Calculated properties

At the r2SCAN+rVV10 level, MgB4 [Pnma] shows a lattice constant a of 5.472 Å, a lattice constant b of 4.378 Å and a lattice constant c of 7.396 Å. In the lab, it shows a = 5.464, b = 4.428, c = 7.472 Å (diffraction, on the paper's own axes).
At the GGA-PBE level, α-Na2B4O7 [P-1] shows a lattice constant a of 6.623 Å, a lattice constant b of 8.780 Å, a lattice constant c of 10.658 Å, a cell angle α of 93.31 degrees, a cell angle β of 94.33 degrees and a cell angle γ of 90.91 degrees.